Calculated properties

At the PET-OMAD-S (machine-learned potential) level, Cd2TeSe (No. 115) shows a shear modulus (Hill average) of 13.66 GPa, a Young's modulus (Hill average) of 37.20 GPa, an energy of mixing from CdTe and CdSe in the F-43m structure of 14.38 meV/atom, a Poisson's ratio (Hill average) of 0.362, a longitudinal speed of sound in a polycrystal of 3.311 km/s and a transverse speed of sound in a polycrystal of 1.540 km/s.
According to PET-OMat-S (machine-learned potential), Ag4AuBi (No. 5) has a shear modulus (Hill average) of 16.87 GPa, a Young's modulus (Hill average) of 47.13 GPa, a highest zone-centre vibration of the computed cell of 131.3 cm⁻¹ and an energy of mixing from Au5Bi and Ag5Bi in the R32 structure of -20.91 meV/atom.
At the PET-MAD-S 1.6 (machine-learned potential) level, Zr5ScVTe2 (Amm2) shows a shear modulus (Hill average) of 46.00 GPa, a Young's modulus (Hill average) of 119.3 GPa, a highest zone-centre vibration of the computed cell of 260.4 cm⁻¹, an energy of mixing from Zr6VTe2 and Sc6VTe2 in the P-62m structure of 25.73 meV/atom, a Poisson's ratio (Hill average) of 0.297 and a longitudinal speed of sound in a polycrystal of 4.813 km/s.
According to SevenNet-l3i5 (machine-learned potential), GaAlNP (No. 156) has a shear modulus (Hill average) of 34.41 GPa, a Young's modulus (Hill average) of 91.50 GPa, an elastic constant C11 of 126.9 GPa, an elastic constant C12 of 60.77 GPa, an elastic constant C13 of 63.45 GPa and an elastic constant C33 of 190.5 GPa.
At the DFT-LDA level, InAlO3 (No. 12) shows a shear modulus (Hill average) of 49.08 GPa, a Young's modulus (Hill average) of 135.0 GPa and a highest zone-centre vibration of the computed cell of 794.6 cm⁻¹.
According to PET-MAD-S 1.6 (machine-learned potential), NbP (No. 109) has a shear modulus (Hill average) of 98.55 GPa, a Young's modulus (Hill average) of 247.5 GPa, an elastic constant C11 of 292.1 GPa, an elastic constant C12 of 124.1 GPa, an elastic constant C13 of 113.9 GPa and an elastic constant C33 of 240.5 GPa. In experiments on it, the C11 is 350 GPa (tetragonal non-centrosymmetric, single crystal, 77 K, ultrasound pulse-echo) and the C33 is 270 GPa (tetragonal non-centrosymmetric, single crystal, 77 K, ultrasound pulse-echo).
At the PET-OMat-S (machine-learned potential) level, TiZrSn2S8 (No. 12) shows a shear modulus (Hill average) of 24.08 GPa, a Young's modulus (Hill average) of 59.57 GPa, a highest zone-centre vibration of the computed cell of 326.3 cm⁻¹ and an energy of mixing from TiSn3S8 and TiZr3S8 in the R-3m structure of 30.55 meV/atom.
At the SevenNet-l3i5 (machine-learned potential) level, Ga3Nb3N8 (P-6) shows a shear modulus (Hill average) of 29.03 GPa, a Young's modulus (Hill average) of 81.10 GPa, an elastic constant C11 of 156.4 GPa, an elastic constant C12 of 115.5 GPa, an elastic constant C13 of 105.7 GPa and an elastic constant C33 of 225.9 GPa.
At the r²SCAN level, In3Sb2P (I-4m2) shows a shear modulus (Hill average) of 23.94 GPa, a Young's modulus (Hill average) of 61.72 GPa, an elastic constant C11 of 87.38 GPa, an elastic constant C12 of 23.84 GPa, an elastic constant C13 of 37.37 GPa and an elastic constant C33 of 66.87 GPa.
At the SevenNet-0 (machine-learned potential) level, Sr2TiPbO6 (No. 99) shows a shear modulus (Hill average) of 43.62 GPa, a Young's modulus (Hill average) of 111.1 GPa, an elastic constant C11 of 195.5 GPa, an elastic constant C12 of 65.11 GPa, an elastic constant C13 of 60.01 GPa and an elastic constant C33 of 72.53 GPa.
At the MACE-MPA-0 (machine-learned potential) level, Cu3In2AlO6 (No. 12) shows a shear modulus (Hill average) of 43.41 GPa, a Young's modulus (Hill average) of 117.0 GPa, a Poisson's ratio (Hill average) of 0.347, a longitudinal speed of sound in a polycrystal of 5.662 km/s, a transverse speed of sound in a polycrystal of 2.738 km/s and an elastic Debye temperature of 389.8 K.
At the PET-OMAD-S (machine-learned potential) level, TiMoC (P3m1) (remark: doubtful: the cell is unstable against strain in DFT) shows a shear modulus (Hill average) of 71.65 GPa, a Young's modulus (Hill average) of 193.2 GPa, an elastic constant C11 of 394.6 GPa, an elastic constant C12 of 122.8 GPa, an elastic constant C13 of 123.9 GPa and an elastic constant C33 of 379.1 GPa.
According to PET-OMAD-S (machine-learned potential), WRuO4 (No. 65) has a shear modulus (Hill average) of 75.71 GPa and a Young's modulus (Hill average) of 207.2 GPa.
According to MEAM (force field), MnFe2Ni2 (I4mm) has a shear modulus (Hill average) of 56.62 GPa, a Young's modulus (Hill average) of 152.7 GPa, an elastic constant C11 of 281.5 GPa, an elastic constant C12 of 84.85 GPa, an elastic constant C13 of 139.8 GPa and an elastic constant C33 of 220.0 GPa.
At the SevenNet-l3i5 (machine-learned potential) level, Cu12AlZnBi2 (No. 187) shows a shear modulus (Hill average) of 18.93 GPa, a Young's modulus (Hill average) of 53.08 GPa, an elastic constant C11 of 97.36 GPa, an elastic constant C12 of 75.30 GPa, an elastic constant C13 of 87.81 GPa and an elastic constant C33 of 154.7 GPa.
At the rev-vdW-DF2 level, gray As (No. 166) shows a shear modulus (Hill average) of 34.08 GPa, a Young's modulus (Hill average) of 82.95 GPa, an elastic constant C11 of 135.7 GPa, an elastic constant C12 of 41.15 GPa, an elastic constant C13 of 29.13 GPa and an elastic constant C33 of 43.49 GPa. Measurements on it find a Young's modulus of 75.8 GPa, a C11 of 130 GPa (trigonal, single crystal, 298 K), a C12 of 19.7 GPa (α-As), a C13 of 62.3 GPa (α-As) and a C33 of 58.7 GPa (trigonal, single crystal, 298 K).